First-principles data

Task: estimate the LAK result for cubic ordered Ta0.75Nb0.25C [Pm-3m, cubic].
Answer: calculated Eg 0.00 eV

Task: estimate the PET-OMAD-S (machine-learned potential) result for monoclinic In4Ga2Al3Sb3As6 [Cm, monoclinic].
Answer: B0 53 GPa

Q: What does PBE give for a neutral Nb vacancy in TiNbSi4 [Amm2] (30-atom cell)?
A: The density of states within about 0.4 eV of the Fermi energy is 0.318 states/eV per atom.

Q: What does mBJ give for an As(S) center in rhombohedral sodium bismuth disulfide [R-3m, rhombohedral] (1 in 14)?
A: The M_tot per cell is 1 μB and the maximum local spin moment is 0.239 μB.

Q: What does PBE give for the (110) surface plane of rock-salt strontium sulphide [Fm-3m, cubic] (12.9 Å film)?
A: The VBM depth below vacuum is 4.14 eV.

Task: estimate the HSE06@PBE result for monoclinic ordered GeS0.5Se0.5 [P21/m, monoclinic].
Answer: calculated Eg 1.61 eV
As measured, GeS0.5Se0.5 (alloy, Pnma) has a band gap of 1.28 eV (optical absorption).

Task: estimate the GFN1-xTB (tight binding) result for rhombohedral ordered Sn0.0625Ge0.0625Si0.875 [R3, rhombohedral].
Answer: elastic stiffness coefficient c44 45.34 GPa, highest Γ-point phonon frequency of the simulation cell 444.2 cm-1 and energy relative to the composition-weighted average of GeSi7 and SnSi7 in their R3 forms -4.424 meV atom⁻¹

Task: estimate the MACE-MPA-0+D3(BJ) (machine-learned potential) result for a neutral V(P) center (next to 4 Ga) in orthorhombic Ga2AlP2Sb [Imm2, orthorhombic] (under -2.25% of biaxial strain in the (001) plane ({001} on the underlying tetragonal axes), 30-atom cell, from the pure elements).
Answer: E_f 2.49 eV

Q: What does PBE+D3(BJ) give for the (11-20) surface of GaAlN2 [P3m1] (4.7 Å film) (remark: doubtful: it includes the strain energy of another functional's geometry)?
A: The surface energy σ is 2.42 J/m².

Q: What does RPBE give for the (110) surface plane of tetragonal lithium nitride hydride [I41/a, tetragonal] (8.5 Å film)?
A: The calculated Eg is 1.92 eV.

Q: What does GFN1-xTB (tight binding) give for a Sb(Mo) center in hexagonal NbMoS4 [P-6m2, hexagonal] (1 in 4) (remark: doubtful: it relaxed to a cell whose proportions differ from the given one's by over 8%)?
A: The density of states within about 0.4 eV of the Fermi energy is 0.690 states/eV per atom.

Task: estimate the PBE result for tetragonal NiCuAl2 [P4/mmm, tetragonal] (remark: without LO-TO splitting).
Answer: highest Γ-point phonon frequency 343 cm-1